Simulation summary

Task: estimate the DFT (r2SCAN) result for a (01$\bar{1}$5)-oriented surface of La$_2$MgO$_6$Si (space group R$\bar{3}$).
Answer: γ$_{surf}$ 1.46 J m-2

Q: What does DFT (r2SCAN) give for Sr7LaTi2V6O24 (space group R-3m)?
A: The formation energy from the elements is -3.18 eV atom⁻¹.

Task: estimate the r2SCAN+rVV10 result for BaBi$_6$Rb (space group Fm$\bar{3}$m).
Answer: mean atomic volume 33.0 A^3/atom

Q: What does DFT (r2SCAN) give for Be$_2$Co (space group P6/mmm)?
A: The formation energy from the elements is -0.20 eV atom⁻¹.

Q: What does DFT (r2SCAN) give for AgBF$_5$ (space group P4/n)?
A: The mean atomic volume is 12.6 A^3/atom.
When it is measured, the volume is 12.86 Å³/atom (diffraction).

Q: What does DFT (r2SCAN) give for the (20-21) surface of ZrTi3Mn6Co2 (space group P3m1)?
A: The γ$_{surf}$ is 2.05 J m-2.

Q: What does r2SCAN+rVV10 give for HfLaO$_6$Sb (space group P2$_1$/m)?
A: The computed smallest direct band-gap energy E$_g$,dir is 2.94 eV.

Task: estimate the r2SCAN+rVV10 result for ThSn2O4 (space group I4/mmm).
Answer: computed smallest direct band-gap energy E$_g$,dir 1.76 eV